Q: What does HSE06+D3 give for C5H3I2N [Fmm2]?
A: The calculated lowest direct bandgap is 4.531 eV and the hole effective mass mh* harmonically averaged over directions is 1.103 mₑ.

In experiments on ZnO (F-43m), the band gap is 3.27 eV (zinc blende).
Q: What does DD-RSH-CAM give for B3 ZnO?
A: The calculated lowest direct bandgap is 3.214 eV and the median energy of optical excitations is 10.30 eV.

Q: What does PBEsol+D3(BJ) give for BiSbSe3 [P21/m]?
A: The calculated lowest direct bandgap is 0.471 eV.

Task: estimate the MGGAC result for ScKTe4 [P4/nbm].
Answer: calculated lowest direct bandgap 1.054 eV

Q: What does SOGGA give for AgSrTeF [P4/nmm]?
A: The calculated lowest direct bandgap is 1.341 eV.

Experiment gives unstrained Cu2GeSe3 (Cc) a band gap of 0.81 eV (300 K, optical absorption edge).
Task: estimate the HSE06 result for Cu2GeSe3 [Cc] (-0.5% uniaxial strain along [100]).
Answer: calculated lowest direct bandgap 0.448 eV

Task: estimate the evGW0@PBEsol result for HfAg2Rb2O4 [C222].
Answer: calculated lowest direct bandgap 3.154 eV

Task: estimate the HSE06+D3(BJ) result for C4H10N2O4 [Pccn] (+2% biaxial strain in the (010) plane, other dimensions held).
Answer: calculated lowest direct bandgap 6.998 eV

Q: What does rev-vdW-DF2 give for CO2-III [Cmce] (under uniaxial strain of +2.4% in the [100] direction, other dimensions fixed)?
A: The calculated lowest direct bandgap is 6.812 eV.

In experiments on LiO (P63/mmc), the optical gap is 3.0 eV (powder, 295 K, UV/Vis diffuse reflectance).
Task: estimate the QSGW result for hexagonal LiO [P63/mmc].
Answer: calculated lowest direct bandgap 7.450 eV

Q: What does GLLB-SC give for AgC4N3 [Ima2] (+1.6% biaxial strain in the (010) plane)?
A: The calculated lowest direct bandgap is 5.408 eV.

Q: What does M08-SO give for Mg2CdZnTe4 [I-42m] (-1% biaxial strain in the (001) plane)?
A: The calculated lowest direct bandgap is 3.659 eV.

Q: What does DD-RSH-CAM+SOC give for Y3NbO7 [Cmcm]?
A: The calculated lowest direct bandgap is 5.613 eV.

Q: What does SCAN0 give for C4H10F4SiS2 [P21/c] (with the lattice vectors of C4H10F4GeS2)?
A: The calculated lowest direct bandgap is 7.709 eV.

Task: estimate the WC result for BiCu2LaO2Se2 [Cmm2].
Answer: calculated lowest direct bandgap 0.846 eV

Task: estimate the rVV10 result for Sb2Se2Te [R-3m] (at 2 GPa) (remark: doubtful: the gap is so narrow that the bands may be crossed or inverted).
Answer: calculated lowest direct bandgap 0.053 eV